DFT results

crystal; symmetry; system; expt.; method; remark; result
K5AuPAs; P63mc; -; -; PET-MAD-S 1.6+D3(BJ) (machine-learned potential); -; energy of formation -0.6 eV per atom
TaMo3SeTe7; No. 156; -; -; LDA; doubtful; density of states within about 0.4 eV of the Fermi level 0.286 states/eV per atom
Si8C3Ge5; No. 8; -1.2% equibiaxial strain in (001); -; GGA-PBEsol; doubtful; energy relative to the unstrained cell 3.028 meV/atom
orthorhombic cadmium stannate; -; -; a = 5.546, b = 9.888, c = 3.193 Å (diffraction, on the paper's own axes); GGA-PBE; -; "lattice constant a 5.662 Å; lattice constant b 10.13 Å; lattice constant c 3.248 Å; density 7.265 g/cm³; mean distance to the nearest neighbour 2.162 Å; shortest distance from Sn to another atom 2.085 Å"